With DFT (PBEsol), we obtain for Ca₂Ir₃As [No. 166] a stiffness matrix element C33 of 256.6 GPa, a stiffness matrix element C44 of 42.80 GPa, a Poisson's ratio νH in the Hill approximation of 0.322, a polycrystalline P-wave velocity of 4.562 km/s, a transverse elastic wave velocity in the polycrystal of 2.335 km/s and a Debye temperature from elastic constants of 300.8 K.
Calculations on TiAu2Al [P63/mmc] with DFT (PBEsol) yield a stiffness matrix element C33 of 260.8 GPa, a stiffness matrix element C44 of 47.60 GPa, a Poisson's ratio νH in the Hill approximation of 0.338, a polycrystalline P-wave velocity of 4.447 km/s, a transverse elastic wave velocity in the polycrystal of 2.200 km/s and a Debye temperature from elastic constants of 286.1 K.
Calculations on TiNb2CN2 [I4mm] with DFT (PBEsol) yield a stiffness matrix element C33 of 649.9 GPa, a stiffness matrix element C44 of 144.4 GPa, an unscreened plasma energy averaged over polarisation directions of 7.205 eV, a Drude plasma frequency for light polarized in the basal plane of 8.476 eV, an intraband plasma frequency ωp (E ∥ c) of 3.470 eV and a ρ × λ (directional average) of 7.226 10⁻¹⁶ Ω m².
Calculations on MnCoSi₄ [No. 123] with DFT (PBEsol) yield a stiffness matrix element C33 of 434.6 GPa, a stiffness matrix element C44 of 109.8 GPa, a largest local magnetic moment (spin contribution) of 0.085 Bohr magnetons, a Poisson's ratio νH in the Hill approximation of 0.266, a polycrystalline P-wave velocity of 8.044 km/s and a transverse elastic wave velocity in the polycrystal of 4.541 km/s.
Calculations on MgVGe [No. 129] with DFT (PBEsol) yield a stiffness matrix element C33 of 202.4 GPa, a stiffness matrix element C44 of 54.74 GPa, an unscreened plasma energy averaged over polarisation directions of 3.133 eV, a Drude plasma frequency for light polarized in the basal plane of 3.758 eV, an intraband plasma frequency ωp (E ∥ c) of 1.101 eV and a ρ × λ (directional average) of 19.01 10⁻¹⁶ Ω m².
Calculations on CuZnAs [No. 186] with DFT (PBEsol) yield a stiffness matrix element C33 of 99.65 GPa, a stiffness matrix element C44 of 17.27 GPa, a Poisson's ratio νH in the Hill approximation of 0.344, a polycrystalline P-wave velocity of 4.302 km/s, a transverse elastic wave velocity in the polycrystal of 2.099 km/s and a Debye temperature from elastic constants of 270.6 K.
With r2SCAN meta-GGA, we obtain for Ta₃AlB₈ [No. 191] a stiffness matrix element C33 of 385.0 GPa, a stiffness matrix element C44 of 117.1 GPa, a Poisson's ratio νH in the Hill approximation of 0.243, a polycrystalline P-wave velocity of 6.935 km/s, a transverse elastic wave velocity in the polycrystal of 4.039 km/s and a Debye temperature from elastic constants of 640.9 K.
With DFT (PBEsol), we obtain for RbSr2O6I [R-3] a stiffness matrix element C33 of 94.67 GPa, a stiffness matrix element C44 of 23.40 GPa, a Poisson's ratio νH in the Hill approximation of 0.295, a polycrystalline P-wave velocity of 4.290 km/s, a transverse elastic wave velocity in the polycrystal of 2.312 km/s and a Debye temperature from elastic constants of 302.4 K.
With BLYP, we obtain for KAgSnF₆ [No. 149] a stiffness matrix element C33 of 21.65 GPa, a stiffness matrix element C44 of 10.67 GPa, a Poisson's ratio νH in the Hill approximation of 0.326, a polycrystalline P-wave velocity of 3.230 km/s, a transverse elastic wave velocity in the polycrystal of 1.643 km/s and a Debye temperature from elastic constants of 203.6 K.
With r2SCAN meta-GGA, we obtain for AgCo₂Al₃ [No. 123] a stiffness matrix element C33 of 156.5 GPa, a stiffness matrix element C44 of 91.23 GPa, a Poisson's ratio νH in the Hill approximation of 0.294, a polycrystalline P-wave velocity of 6.124 km/s, a transverse elastic wave velocity in the polycrystal of 3.308 km/s and a Debye temperature from elastic constants of 468.9 K.
With DFT-LDA, we obtain for hexagonal close-packed Pd a stiffness matrix element C33 of 328.7 GPa, a stiffness matrix element C44 of 33.57 GPa, a Poisson's ratio νH in the Hill approximation of 0.403, a polycrystalline P-wave velocity of 4.804 km/s, a transverse elastic wave velocity in the polycrystal of 1.933 km/s and a Debye temperature from elastic constants of 268.8 K. Measurements on Pd (Fm-3m) find a Poisson's ratio of 0.39 (296 K, annealed), a longitudinal speed of sound of 4.599 km/s (298 K, quasi-isotropic) and a Debye temperature of 278.3 K (polycrystal, calorimetric, Heat capacity at 1.4-4.2 K). Measurements on Pd (fcc, Fm-3m) find a transverse speed of sound of 1900 m/s.
With optB88-vdW, we obtain for ZrWS₃Se [No. 156] a stiffness matrix element C33 of 49.07 GPa, a stiffness matrix element C44 of 15.83 GPa and a Poisson's ratio νH in the Hill approximation of 0.210.
With DFT (PBEsol), we obtain for Hf₄GeC₂P [No. 187] a stiffness matrix element C33 of 318.6 GPa, a stiffness matrix element C44 of 140.2 GPa, a Poisson's ratio νH in the Hill approximation of 0.229, a polycrystalline P-wave velocity of 5.365 km/s, a transverse elastic wave velocity in the polycrystal of 3.180 km/s and a Debye temperature from elastic constants of 423.5 K.
Calculations on BaPtGaSn₂ [No. 107] with DFT (PBEsol) yield a stiffness matrix element C33 of 113.8 GPa, a stiffness matrix element C44 of 36.26 GPa, an unscreened plasma energy averaged over polarisation directions of 3.826 eV, a Drude plasma frequency for light polarized in the basal plane of 3.622 eV, an intraband plasma frequency ωp (E ∥ c) of 4.204 eV and a ρ × λ (directional average) of 23.62 10⁻¹⁶ Ω m².
With HSE06 hybrid DFT, we obtain for Ti₂Ta₂N₃ [No. 139] a stiffness matrix element C33 of 647.4 GPa, a stiffness matrix element C44 of 134.2 GPa, a Poisson's ratio νH in the Hill approximation of 0.268, a polycrystalline P-wave velocity of 7.001 km/s, a transverse elastic wave velocity in the polycrystal of 3.943 km/s and a Debye temperature from elastic constants of 585.6 K.
With DFT (PBEsol), we obtain for Ga₆AlBi₇ [No. 160] a stiffness matrix element C33 of 75.90 GPa, a stiffness matrix element C44 of 17.78 GPa, a Poisson's ratio νH in the Hill approximation of 0.296, a polycrystalline P-wave velocity of 3.103 km/s, a transverse elastic wave velocity in the polycrystal of 1.670 km/s and a Debye temperature from elastic constants of 175.2 K.
With DFT (PBEsol), we obtain for tetragonal ZrO₂ (at 15 GPa) a stiffness matrix element C33 of 455.6 GPa, a stiffness matrix element C44 of 66.98 GPa, a Poisson's ratio νH in the Hill approximation of 0.317, a polycrystalline P-wave velocity of 7.939 km/s, a transverse elastic wave velocity in the polycrystal of 4.109 km/s and a Debye temperature from elastic constants of 627.9 K. Experimentally, ZrO2 (P42/nmc) at ambient pressure has a Poisson's ratio of 0.31 (298 K, partially stabilised with 3 mol% Y2O3). Experimentally, ZrO2 (phase not stated) at ambient pressure has a longitudinal speed of sound of 7020 m/s (ceramic, sample density 5.70 g/cm3) and a transverse speed of sound of 3660 m/s (ceramic, sample density 5.70 g/cm3).
Calculations on ZrTiCu [No. 129] with DFT (PBEsol) yield a stiffness matrix element C33 of 169.8 GPa, a stiffness matrix element C44 of 59.89 GPa, an unscreened plasma energy averaged over polarisation directions of 3.697 eV, a Drude plasma frequency for light polarized in the basal plane of 3.943 eV, an intraband plasma frequency ωp (E ∥ c) of 3.147 eV and a ρ × λ (directional average) of 14.07 10⁻¹⁶ Ω m².
With DFT (PBEsol), we obtain for CaIr2SiGe [I4mm] a stiffness matrix element C33 of 224.6 GPa, a stiffness matrix element C44 of 72.57 GPa, a Poisson's ratio νH in the Hill approximation of 0.253, a polycrystalline P-wave velocity of 5.014 km/s, a transverse elastic wave velocity in the polycrystal of 2.884 km/s and a Debye temperature from elastic constants of 370.7 K.
Calculations on CsAg₂RhF₆ [No. 148] with DFT (PBEsol) yield a stiffness matrix element C33 of 39.71 GPa, a stiffness matrix element C44 of 12.57 GPa, a Poisson's ratio νH in the Hill approximation of 0.383, a polycrystalline P-wave velocity of 3.181 km/s, a transverse elastic wave velocity in the polycrystal of 1.387 km/s and a Debye temperature from elastic constants of 179.9 K.
Calculations on CaSnTe2 [P4/mmm] with DFT-LDA yield a stiffness matrix element C33 of 126.4 GPa, a stiffness matrix element C44 of 13.20 GPa, a Poisson's ratio νH in the Hill approximation of 0.268, a polycrystalline P-wave velocity of 3.834 km/s, a transverse elastic wave velocity in the polycrystal of 2.158 km/s and a Debye temperature from elastic constants of 229.4 K.
Calculations on Hf₂SSe₂Te [No. 156] with HSE06+D3(BJ) yield a stiffness matrix element C33 of 57.92 GPa, a stiffness matrix element C44 of 18.14 GPa and a Poisson's ratio νH in the Hill approximation of 0.203.
Calculations on Sc₂AgGa₃ [No. 156] with DFT (PBEsol) yield a stiffness matrix element C33 of 132.5 GPa, a stiffness matrix element C44 of 66.54 GPa, a Poisson's ratio νH in the Hill approximation of 0.246, a polycrystalline P-wave velocity of 5.114 km/s, a transverse elastic wave velocity in the polycrystal of 2.967 km/s and a Debye temperature from elastic constants of 374.9 K.
With DFT (PBEsol), we obtain for NiHgF₆ [No. 148] a stiffness matrix element C33 of 64.26 GPa, a stiffness matrix element C44 of 23.93 GPa, a Poisson's ratio νH in the Hill approximation of 0.303, a polycrystalline P-wave velocity of 2.821 km/s, a transverse elastic wave velocity in the polycrystal of 1.499 km/s and a Debye temperature from elastic constants of 213.2 K.